r²SCAN+rVV10 predicts that the neutral francium self-interstitial in Fr$_2$PtTe$_2$ (Immm, No. 71) (supercell size: 35 atoms, reference: pure elements) has a formation energy of 1.92 eV.
EAM (force field) predicts that WPt$_{12}$ (Im$\bar{3}$, No. 204) has a bulk modulus of 225 GPa.
DFT-r2SCAN predicts that PbSe (lead selenide) (P6$_3$/mmc, No. 194) has a volume of 29.9 Å³ per atom. In the lab, PbSe (Fm-3m) shows a volume of 28.45 Å³/atom (120 K, diffraction).
vdW-DF-C09 gives the (010) surface of BaPtZn3 (Cmc21) (18.0 Å film) a density of states within about 0.2 eV of the Fermi level of 0.488 states/eV per atom.
DFT-PBEsol predicts that the (100) surface of SnZn2Sb2 (I4cm) (4.2 Å film) has a mean distance to the nearest neighbour of 2.611 Å, a distance between the film's outermost nuclei of 3.203 Å and a shortest distance between two atoms of 2.411 Å.
DFT-r2SCAN gives a (010) slab of Sr$_2$LuBiO$_6$ (P2$_1$/c, No. 14) (8.9 Å thick) an electron affinity of 4.64 eV.
DFT-HSE06 gives Sc$_2$CuSe (P2$_1$/m, No. 11) a density of states within about 0.4 eV of the Fermi level of 0.458 states/eV per atom.
rVV10 predicts that lead-site bismuth in Pb$_2$TiNbO$_6$ (Fm$\bar{3}$m, No. 225) (substituted fraction x = 1/8) has a density of states within about 0.4 eV of the Fermi level of 0.357 states/eV per atom.
WC gives a (110) slab of SnPtGe (F$\bar{4}$3m, No. 216) (11.0 Å thick) a calculated band gap of 0.00 eV.
HSEsol gives Pb3Se2Te (P2/m) a calculated smallest direct gap of 0.532 eV.
DFT-PBEsol gives mercury-site gallium (site 2 of 2) in Hg$_2$SiS$_4$ (I$\bar{4}$, No. 82) (substituted fraction x = 1/10) a substitution energy of -0.06 eV.
DFT-r2SCAN predicts that antifluorite potassium hexabromoiridate(IV) has a volume of 30.3 Å³ per atom.
DFT-r2SCAN predicts that Si substituting for Sb in CdInSbTe (R3m) (1 in 7) (remark: doubtful) has a substitution energy of 1.46 eV.
r²SCAN+rVV10 predicts that Cu$_2$As$_2$ClF$_9$ (P1, No. 1) (middle impurity pair) (remark: not the ground state) has a net spin moment of the cell of 4 μB and a largest spin moment on one atom of 0.787 μB.
SCAN+rVV10 gives a neutral missing magnesium atom in MgPdGa (I4mm, No. 107) (simulation box of 27 atoms) a density of states within about 0.4 eV of the Fermi level of 0.307 states/eV per atom.
DFT-PBEsol predicts that a (0001) slab of Pd$_3$NiSb$_8$ (R$\bar{3}$, No. 148) (11.1 Å thick) has a work function of 4.45 eV.
DFT-r2SCAN gives a (010) slab of InGaPAs (Pmm2, No. 25) (18.3 Å thick) a surface energy of 0.68 J/m².
r²SCAN+SOC predicts that antimony-site manganese in Ba$_2$MgSbO$_6$ (Fm$\bar{3}$m, No. 225) (substituted fraction x = 1/4) (remark: doubtful: the cells may be in different spin or electronic states, so their differences needn't come from the stated change) has a density of states within about 0.4 eV of the Fermi level of 0.533 states/eV per atom.
DFT-r2SCAN gives Pt4Ni3Al2 (C2/m) a density of states within about 0.4 eV of the Fermi level of 0.966 states/eV per atom.
HSE12s gives the (10-10) surface of SnBr2 (P63/m) (14.3 Å film) an ionization potential of 6.76 eV.
DFT-r2SCAN predicts that a neutral missing arsenic atom in Al$_3$P$_2$As (P3m1, No. 156) (supercell size: 24 atoms, reference: pure elements) (remark: doubtful) has a formation energy of 4.41 eV.
HLE17 gives a sheet of PtSnMoS6 (P312) (1 layer) (remark: doubtful: the cells may differ in a second way, such as a distortion that only some of them made, so their differences needn't come from the stated change) an ionization potential of 7.39 eV.
r²SCAN+rVV10 gives a neutral missing arsenic atom (site 2 of 2) in Sr$_8$AuAs$_5$ (I$\bar{4}$, No. 82) (supercell size: 28 atoms, reference: pure elements) (remark: doubtful: it includes the strain energy of another functional's geometry) a formation energy of 3.49 eV.
DFT-HSE06 gives a neutral missing vanadium atom in V$_2$Rh$_9$Al (P4/mmm, No. 123) (supercell size: 48 atoms, reference: pure elements) (remark: doubtful: it includes the strain energy of another functional's geometry) a formation energy of 4.34 eV.
DFT-PBEsol gives ordered Cd$_{0.25}$Zn$_{0.75}$Te (Cm, No. 8) a calculated smallest direct gap of 0.965 eV.
WC predicts that a (110) slab of Ba$_2$Sr$_6$Ca (C2/m, No. 12) (10.8 Å thick) has a work function of 2.35 eV.
LDA+U gives InCrS3 (Cmc21) a largest spin moment on one atom of 3.167 μB.
DFT-HSE06 predicts that a neutral missing yttrium atom in YScInN$_3$ (P4/nmm, No. 129) (simulation box of 48 atoms) has a calculated widest gap near the Fermi level of 1.439 eV and a calculated gap between filled and empty levels of 0.000 eV.
TM gives LaScAgGa (F-43m) a density of states within about 0.2 eV of the Fermi level of 0.989 states/eV per atom and a mean Fermi velocity of 2.135 10⁵ m/s.
GW (G₀W₀@PBEsol) predicts that a free-standing 2D crystal of ordered GeSe$_{0.75}$Te$_{0.25}$ (P2$_1$/m, No. 11) (1L) has a calculated smallest direct gap of 1.942 eV.
SevenNet-0 (machine-learned potential) predicts that tellurium-site sulfur in Y$_2$BiTe (R$\bar{3}$m, No. 166) (substituted fraction x = 1/7) has a substitution energy of -1.19 eV.
DFT (LDA) gives C40 tantalum disilicide a density of states within about 0.4 eV of the Fermi level of 0.305 states/eV per atom.